DFT results

Crystal & Space group & Case & measured & Functional & Remark & Result \\
\hline
Sr2RuTaO6 & P21/c & neutral O vacancy, O-rich & - & r2SCAN & - & defect formation enthalpy ΔH$_{f}$ 5.08 eV \\
Cu$_{3}$As & P6$_{3}$/mmc & (10$\bar{1}$0) surface & - & RPBE & relaxed again to a volume 9% larger than its try's & RPBE adsorption energy of H 0.00 eV; RPBE E$_{ad}$(CO) -0.57 eV; RPBE adsorption energy of H relative to that of CO 0.58 eV \\
triclinic MgSiTe3 & No. 2 & - & - & PBEsol & - & shear modulus 9 GPa; elastic modulus 25 GPa \\
cubic AgCeCu4 & No. 216 & (111) surface & - & r2SCAN & - & r2SCAN molecular adsorption energy of CH$_{4}$ -0.24 eV \\
Sr2SnO4 & Cmce & (001) surface & - & r2SCAN & - & γ$_{surf}$ 1.05 J/m^2 \\
Bi2Sn2S5 & Pnma & - & - & r2SCAN & - & ρ 5.78 g/cm3; formation energy ΔE$_{cp}$ relative to the most competing phases 31 meV/atom; E$_{coh}$ per atom 3.30 eV per atom \\
LiCa$_{2}$ICl$_{3}$F & P$\bar{1}$ & - & - & r²SCAN+rVV10 & - & calculated band gap 5.36 eV \\
alpha-Ti & P63/mmc & - & volume 17.66 Å³/atom (diffraction) & r2SCAN & - & average volume per atom 17.3 Å^3/atom \\
Lu$_{3}$C & P$\bar{3}$m1 & - & - & r²SCAN+D4 & - & average volume per atom 22.8 Å^3/atom \\
Ba$_{3}$Ga$_{3}$Ge$_{2}$TaO$_{14}$ & P321 & - & - & r2SCAN & - & shear modulus 45 GPa; elastic modulus 118 GPa \\
Sr$_{2}$MgCl$_{6}$ & P$\bar{3}$ & - & - & HSE06 & - & calculated minimum direct band gap 6.50 eV \\
Nb$_{3}$C$_{2}$Se$_{2}$ & P6$_{3}$mc & - & - & r²SCAN+rVV10 & - & formation energy from the elements -0.79 eV per atom \\
Ba$_{3}$Zn$_{2}$Sc$_{2}$As$_{2}$O$_{5}$ & I4/mmm & - & - & HSE06 & - & formation energy from the elements -2.43 eV per atom \\
Sn$_{12}$Ge$_{4}$Si & Fd$\bar{3}$m & - & - & the study of doping limits (r²SCAN, against HSE06's band edges) & - & p-type Fermi level limit above E$_{v}$ -0.18 eV; E$_{CBM}$ − E$_{pin}$ for n-type doping -1.05 eV \\
PdSiS & Pca21 & - & - & r²SCAN+rVV10 & - & formation energy from the elements -0.58 eV per atom \\
D023 MnPd$_{3}$ & I4/mmm & - & - & r2SCAN & - & total magnetic moment per atom 0.00 μB per atom \\
TiWFe$_{4}$BeSi & I4$_{1}$md & (103) surface, without spin polarization & - & r2SCAN & may be polar & γ$_{surf}$ 3.37 J/m^2 \\
TlCrGeSeS3 & P21/m & (001) surface & - & r2SCAN & - & γ$_{surf}$ 0.09 J/m^2 \\
CaBe$_{2}$P$_{2}$ & P$\bar{3}$m1 & - & - & r2SCAN & - & average volume per atom 16.0 Å^3/atom \\
fluorite-type NiSi$_{2}$ & - & (111) surface & - & BEEF-vdW, on RPBE's structures & - & BEEF-vdW hydrogen adsorption energy E$_{ads}$ -0.18 eV; adsorption energy ΔE$_{ads}$ of CO calculated with the BEEF-vdW functional -0.08 eV; hydrogen adsorption energy minus CO adsorption energy calculated with the BEEF-vdW functional -0.10 eV \\
Zn$_{10}$Sn$_{3}$O$_{13}$ & P$\bar{3}$m1 & - & - & r2SCAN & - & average volume per atom 14.8 Å^3/atom \\
KCuPtS3 & P63/mcm & - & - & r2SCAN & - & calculated band gap 0.94 eV \\
Co5Ge & Cmme & (203) surface & - & r2SCAN & - & electron work function 4.44 eV \\
Hf$_{2}$Hg$_{3}$N & P$\bar{3}$m1 & - & - & r2SCAN & - & ρ 14.48 g/cm3; formation energy ΔE$_{cp}$ relative to the most competing phases 73 meV/atom; E$_{coh}$ per atom 3.79 eV per atom; N(E$_{F}$) 0.50 per eV per atom \\